With HSE06, we obtain for zinc incorporated on the indium sublattice complexed with a vacancy on the indium sublattice in bixbyite In₂O₃ (on the In site with 6 O neighbours at a mean 2.18 Å and the In site with 6 O neighbours at a mean 2.19 Å, net spin 0 μB at charge -2 and 1 μB at charge -3, in a metastable form at charge -2) (remark: one charge is never the lowest (negative U); a lower electronic state was found; the pair isn't bound at some charges; one vibration describes it poorly; the host also self-traps holes; such barriers missed their lab check, and real ones can be far lower) a ΔEb for hole capture, q = -3 (classical, from potential energy curves along the configuration coordinate) of 0.02 eV.
With r2SCAN, we obtain for a Si vacancy near the Si(001)/pseudomorphic Ge interface (2.1 Å into the Si from interface 1, at a site bonded to 4 Si) (remark: one site in one model; one charge is only metastable; the defect moves or rebonds away from this site; a nearby site is lower; the same calculation in HSE06 missed its lab check) a -1/-2 trap level above the germanium valence band edge of 0.04 eV.
With HSE06, we obtain for antisite carbon on the silicon sublattice complexed with antisite carbon on the silicon sublattice in 4H-SiC (space group P6₃mc, hexagonal) (in its lowest form at each charge) (remark: the pair may not be bound; not checked against measurements) a defect level E(+1/0) − Ev, hydrostatic strain with ΔV/V₀ = +1.5% of 0.315 eV, a CTL (+1/0) referenced to the valence band edge, +2% in-plane biaxial strain on (001) of 0.496 eV, an ε(+1/0) − E_VBM for the lowest-energy orientation under [100] uniaxial stress at -1% strain of 0.154 eV and an ε(+1/0) − E_VBM for the lowest-energy orientation under [100] uniaxial stress at +1% strain of 0.321 eV.
With harmonic transition-state theory on optB88-vdW//rev-vdW-DF2, we obtain for the reaction AlCl* + H* → Al* + HCl* on Al/Cu-terminated η2-CuAl(001) (axes b < c < a) (remark: the same calculation in rev-vdW-DF2 missed its lab check on barriers) a log10 of the forward rate coefficient in s⁻¹ per surface site at 200 °C, for unit coverages of the reactants of -6.8, a log10 of the forward rate coefficient in s⁻¹ per surface site at 300 °C, for unit coverages of the reactants of -3.3, a log10 of the forward rate coefficient in s⁻¹ per surface site at 400 °C, for unit coverages of the reactants of -0.8 and a log10 kb (s⁻¹ per site, unit coverages) at 300 °C of 10.5.
Calculations on the aqueous cleavage of the Si-N bond of Si(OH)3-NHSiH3 (a cluster model of silicon nitride) by water (1 further explicit water, in pure water, associative path) with LC-ωPBE-D3(BJ)/SMD//B3LYP-D4 (remark: this method missed its lab check; the change with temperature is unreliable; ωB97M-V's Si-N barriers are far below those from measured etch rates) yield a log₁₀(k_TST/s⁻¹) per bond (pure H₂O, 80 °C) of -2.7 and a log₁₀(k_TST/s⁻¹) per bond (pure H₂O, 160 °C) of -1.4.
With r²SCAN+rVV10, we obtain for the reaction O-H* + Si(NMe2)4 → O-Si(NMe2)3* + HNMe2 (first ligand exchange) on hydroxylated α-Al₂O₃(0001) with 15.3 bridging OH per nm² (1.37 nm² cell) a change in outward dipole moment per cell from the pre-reaction to the post-reaction surface (any gaseous product removed) of 0.01 e Å.
With HISS, we obtain for substitutional zinc complexed with substitutional zinc in diamond cubic Si (space group Fd-3m, cubic) (net spin 2 μB at charge 0 and 1 μB at charge -1) (remark: the spin is unsure) a mass-weighted structural difference ΔQ = (Σ mi ΔR_i²)^½ between charge states 0 and -1 of 1.15 amu^½ Å and a largest atom displacement on changing charge state, 0/-1 of 0.06 Å.
Calculations on the reaction Al(CH2CHCH2)(N(CH3)2)2* → Al(CH2CHCH2)(N(CH3)2)* + N(CH3)2* on Al-terminated Ni2Al3(10-11) with optB88-vdW//rev-vdW-DF2 (remark: the same calculation in rev-vdW-DF2 missed its lab check) yield a transition-state energy relative to the adsorbed reactant of 0.68 eV and a transition-state energy referenced to the vapor-phase reactant of -2.79 eV.
Calculations on interfacial Ge in the Cu(111)/Ti-TiN(111) coincidence interface (Ti-terminated TiN) (one solute atom per 0.66 nm², matched at 4:3 surface cells, rotated by 30°, TiN strained by -2.4% and -2.4%) with PBEsol (remark: the same calculation in r2SCAN missed its lab check; an idealized interface, with no sites tried inside the TiN; the conductor would break within itself first) yield a Rice-Wang change in work of separation per solute atom, solute on the Cu fracture surface (negative if embrittling) of -0.22 eV.
Calculations on MoF₅* → MoF₄* + F* on Mo(110) already carrying 10.7 × 10¹⁴ NH/cm² (1.12 nm² cell) with RPBE//rev-vdW-DF2 (remark: the layer rearranges into a higher form than its reference, and a lower one may exist; an adsorbed state may be short-lived; it may split as it lands; the barrier may be too high, as the path starts above the reactants' lowest state; the saddle has no imaginary mode on a rigid slab) yield a transition-state energy relative to the adsorbed reactant of 0.57 eV.
With r2SCAN, we obtain for an In atom (bonded to 6 O; 2.34 Å from the defect) at interstitial H (charge -1; as a hydroxyl; nearest metals In at 2.3 Å, Ga at 2.5 Å, Ga at 2.6 Å, Ga at 2.7 Å and Zn at 3.0 Å) in amorphous indium gallium zinc oxide with an atomic ratio of In:Ga:Zn = 2:3:1 (remark: not checked against measurements; a learned potential made the glass; metals trap two of the electrons, and in HSE06 such forms are almost never as stable as charge +1; includes a lasting rearrangement of the glass; without the cell's charged background, about 0.2 eV higher per unit of positive charge; with the core hole its sign may differ) an In 1s XPS binding energy shift (initial-state approximation) referenced to the mean of all In sites in the defect-free film of 0.11 eV and an initial-state In 1s core-level binding energy shift relative to the same atom in the defect-free structure of -0.04 eV.
With optB88-vdW//rev-vdW-DF2, we obtain for CH₃CH₂OH on Ru(0001) with 3.1 Me-amd nm⁻² preadsorbed (1.59 nm² cell, Me-amd: N,N'-dimethylacetamidinate) (remark: the same calculation in rev-vdW-DF2 missed its lab check on clean surfaces; the clean surface's cell may differ in width; it binds differently on the clean surface) a weakening of adsorption relative to the clean surface (positive if weaker) of 0.34 eV.
With rev-vdW-DF2 with spin-orbit coupling, we obtain for an antiparallel bilayer of GaSe-type AlS on GaS in AbbA CbbC stacking (sites lettered from the bottom, anions in capitals, strained to a common lattice) (remark: not checked against measurements) a highest valence-band energy minus the top-side vacuum energy, at 0.20 of the way from the Γ point to the K point of -6.147 eV, a VBM weight on layer 1 from the bottom of 57 %, a VBM weight on layer 2 from the bottom of 43 %, a M-valley conduction band edge Ec relative to the vacuum level on the upper side of -4.333 eV, a share of the CBM partial charge density in layer 1 from the bottom of 10 % and a share of the CBM partial charge density in layer 2 from the bottom of 90 %.
With HSE06, we obtain for Si substituting for C close to the interface between SiO₂ and 4H-SiC(11-20) (2.0 Å into the 4H-SiC from interface 1, at a site bonded to 4 Si) (remark: one site in one model; includes a wider rearrangement of the stack; this method missed its lab check) a Franck–Condon level for +2 → +1 above the valence band top of 4H-SiC of 1.29 eV, a reorganisation energy released in charge state +1 after vertical charge transition from +2 of 0.56 eV, a Franck–Condon level for +1 → +2 above the valence band top of 4H-SiC of 0.25 eV, a reorganisation energy released in charge state +2 after vertical charge transition from +1 of 0.48 eV and a mass-weighted atomic displacement on charge capture or emission, ΔQ (+2/+1) of 1.5 amu^½ Å.
With r²SCAN on HSE06 geometries, we obtain for Zr on Hf's site next to interstitial N in monoclinic HfO2 (space group P21/c) (charge +2, spin 1/2, about C1 symmetry, nucleus: O with 3 Hf at 2.08 to 2.26 Å and 1 Zr at 2.20 Å, 2.42 Å from the atom with the most spin) a quadrupolar coupling constant χ of oxygen-17 of -1.12 MHz and a Voronoi spin population of the atom of 0.021 electrons.
Experimentally, IrSi (Pnma) has a work function of 5.08 eV (photoemission in UHV). With r2SCAN, we obtain for the (101) surface of IrSi (space group Pnma) (MnP-type structure, axes b < a < c, 16.6 Å slab, relaxed in the 1×1 cell, cut between atomic planes 0.98 Å apart, with Si outermost on both sides) a work function φ of 5.2 eV.
Calculations on the band of the rock of CH3 bonded to N (mixed with the antisymmetric N-C stretch of CH3 bonded to N; the 3rd highest in wavenumber of 3 such; one mode per cell) at the reacting site after the step SiMe3(NMe2) → SiMe3* + NMe2* on clean (111) surface of silver (1.2 nm² cell) with r²SCAN+rVV10 (remark: such values missed their lab check in r2SCAN+rVV10; the product may have lower forms) yield a vibrational frequency in the harmonic approximation of 1041 1/cm and a harmonic frequency of the deuterated isotopologue (D replacing H) of 812 1/cm.
Calculations on calcium incorporated on the gallium sublattice complexed with indium incorporated on the gallium sublattice in β-Ga₂O₃ (charge +1, spin 1, on the Ga site with 6 O at a mean 2.00 Å and the Ga site with 6 O at a mean 2.00 Å, about C1 symmetry, nucleus: O with 2 Ga at 1.90 to 2.07 Å and 1 Ca at 2.31 Å, 3.67 Å from the atom with the most spin) with HSE06 yield a ¹⁷O A_iso of -27.4 MHz, a ¹⁷O anisotropic HFCC A_aniso (A∥ = A_iso + 2A_aniso) of -62.8 MHz, a quadrupolar coupling constant χ of oxygen-17 of -14.0 MHz, a ηQ of 0.58, a Voronoi spin population of the atom of 0.846 electrons and an integrated s spin density inside the atomic PAW sphere of 0.013 electrons.
Calculations on a regular Si-Si bond with added H and F near the interface of SiO2 on Si(001) (model 2) (1.9 Å into the Si from interface 1) with HSE06 (remark: one site in one model; not checked against measurements) yield an energy released on binding free H and F atoms, with the system held at charge 0 throughout of 7.05 eV, a binding energy (positive if bound) relative to a free H atom and a free F atom (Fermi level at the VBM of Si) of 7.05 eV, a binding energy (positive if bound) relative to a free H atom and a free F atom (Fermi level at mid-gap of Si) of 7.05 eV and a binding energy (positive if bound) relative to a free H atom and a free F atom (Fermi level at the CBM of Si) of 7.05 eV.
With r2SCAN, we obtain for a Ga atom (bonded to 4 O; to 5 O without the defect; 2.43 Å from the defect) at an O vacancy (charge +2; the missing O was bonded to 2 Ga and 2 Zn; nearest metals Ga at 2.1 Å, Zn at 2.2 Å, Ga at 2.4 Å, Ga at 3.5 Å and Zn at 3.5 Å) in amorphous Ga-Zn oxide (Ga:Zn = 2:1) (remark: such values missed their lab check; a learned potential made the glass; includes a lasting rearrangement of the glass) a ⁷¹Ga C_Q of 26.1 MHz and an asymmetry parameter η of the electric field gradient tensor of 0.36.
With HSE06, we obtain for a Ge vacancy near the SiO₂/strained Si₀.₅Ge₀.₅(001) interface (in-plane lattice parameter of Si) (4.9 Å into the Si0.5Ge0.5 from interface 1, at a site bonded to 2 Ge + 2 Si) (remark: one site in one model) a net magnetic moment (spin only) in charge state 0 of 0.00 Bohr magnetons and a shortest Si-Ge distance across the vacancy in charge state 0 of 2.97 Å.
With binary-encounter-Bethe (BEB) theory on G0W0 levels//ωB97X-D3(BJ), we obtain for gaseous SiH2(OtBu) (name: (tert-butoxo)dihydridosilicon) (remark: this method missed its lab check) a maximum total ionisation cross section by electron impact of 17.3 Å².
With ωB97X-D3(BJ), we obtain for the entrance-channel complex of gas-phase protonolysis, SnCl₂ + (CH₃)₂NNH₂ → Sn(CH₃N(CH₃)NH)Cl + HCl (singlet) an entropy with respect to the infinitely separated reactants (298 K, 1 bar) of -182.2 J/(mol K) and a sum of Hirshfeld atomic charges Σq over the fragment from reactant 1 of -0.25 e.
With r2SCAN, we obtain for aluminum incorporated on the lanthanum sublattice complexed with a vacancy on the oxygen sublattice in hexagonal La₂O₃ (space group P-3m1, trigonal) (charge +2, at a 6-fold site of O, 4-fold site of O and a 4-fold site of O, C1 symmetry, local vibrational mode: the 2nd highest of 4, mainly a stretch of O-Al) (remark: its lab check passed, but had no case like this) a vibrational frequency in the harmonic approximation of 651 1/cm and a harmonic vibrational frequency with ¹⁸O substituted for ¹⁶O at an O site 1.80 Å from the defect Al atom of 632 1/cm.
Calculations on the etch step (*N)2SiF2 + HF(g) + H2O(g) → (*N)SiF3 + *NH + H2O(g) (HF breaking the Si-N back bond, with H2O as the proton's relay; once the site has reacted with 1 HF; the site also has a dative bond to *NH2) on (0001) face of beta-Si₃N₄ carrying 6.0 OH and 6.0 NH groups per square nanometer (1.50 nm² cell) with rev-vdW-DF2//r²SCAN+rVV10 (remark: not checked against measurements; other bonds change too; the surface is metastable, as it has a lower form) yield a ΔE_rxn (separated reactants → separated products, best site found) of -1.61 eV.
With transition-state theory on HSE06-D3(BJ)//r²SCAN+rVV10, we obtain for the ligand transfer F* + B(CH3)3 → CH3* + BF(CH3)2, which hands CH3 to a top Al atom (originally bonded to 5 F) on α-AlF3(01-12) at its fivefold site (1.92 nm² cell) (remark: r2SCAN+rVV10 missed its lab check on barriers; the products lie above the transition state) a lg(k/s⁻¹) at 150 °C, reactant already adsorbed of 4.8, a lg(k/s⁻¹) at 250 °C, reactant already adsorbed of 6.3 and a lg(k/s⁻¹) at 350 °C, reactant already adsorbed of 7.3.
Calculations on an O atom (bonded to 1 Ga and 2 Zn; 1.83 Å from the defect) at interstitial H (charge +1; as a hydroxyl; nearest metals Ga at 2.4 Å, Zn at 2.5 Å, Ga at 2.6 Å, Zn at 3.1 Å and Zn at 3.1 Å) in amorphous ternary oxide containing gallium and zinc in a mole ratio of 1 to 1 with HSE06 on r²SCAN geometries (remark: such values missed their lab check; a learned potential made the glass; includes a lasting rearrangement of the glass; the sign means little, as η is near 1) yield a nuclear quadrupole coupling constant C_Q of ¹⁷O of -3.95 MHz.
With ωB97X-D3(BJ), we obtain for the first-order saddle point on the gas-phase protolysis pathway from PtClF(CO)₂ + HF to PtF₂(CO)₂ + HCl (singlet path) a bond-forming H···Cl distance of 1.59 Å and a H–Cl Mayer bond order (forming bond) of 0.46.
Calculations on an O atom (bonded to 4 Hf at 2.12 to 2.29 Å; 4.0 Å from the defect's centre; 4.1 Å into the monoclinic HfO2(010) from the electrode's outer plane) at N on O's site (1.5 Å outside the electrode's outer plane) in a stack of m-HfO₂(010) between W(110) electrodes with LAK ΔSCF on r²SCAN geometries (remark: atoms' shifts narrowly missed their lab check; one small model of the interface; atoms move off their sites) yield a XPS binding-energy shift of O 1s from the same atom's defect-free value of -0.08 eV.
Calculations on Mn-substituted ZnO in the rocksalt structure (Mn cation-site fraction 4.17%) (stress-free, one quasi-random Zn46Mn2O48 cell) with r²SCAN+rVV10 (remark: not checked against measurements) yield an a of 4.261 Å.
With HSE06 on r²SCAN geometries, we obtain for a Ga atom (neighbours O at 1.83, 1.90 and 1.94 Å; nearest metal In at 2.66 Å; 3.15 Å from the defect) with the most spin in its sphere at an O vacancy holding one H (charge 0; as H on metal; the missing O was bonded to 3 In; nearest metals In at 1.9 Å, In at 2.3 Å, In at 2.8 Å, In at 3.1 Å and Ga at 3.1 Å) in amorphous indium gallium zinc oxide with an atomic ratio of In:Ga:Zn = 4:1:1 (remark: a learned potential made the glass; the structure isn't a minimum in HSE06; this form is never the stable one in HSE06) a local s spin magnetization inside the PAW sphere of 0.055 electrons, a p contribution to the atom's net spin in its projector augmented-wave (PAW) sphere of 0.074 electrons and a d contribution to the atomic spin moment inside the PAW sphere of 0.026 electrons.
With DD-r²SCAN, we obtain for yttrium incorporated on the calcium sublattice complexed with a vacancy on the calcium sublattice in CaF₂ (space group Fm-3m, cubic) (in its lowest form at each charge) (remark: not checked against measurements) a lowest diagonal component of the elastic dipole tensor in its principal axes, for charge state -1 and a Fermi level at the valence band edge (positive if it swells the crystal) of 6.1 eV, an intermediate principal component of the defect elastic dipole in charge state -1, Fermi energy at the valence-band maximum, positive for a defect that expands the host of 6.3 eV and a highest principal component of the elastic dipole tensor, P_max (charge state -1, Fermi level at the valence band maximum, positive for expansion of the host) of 6.7 eV.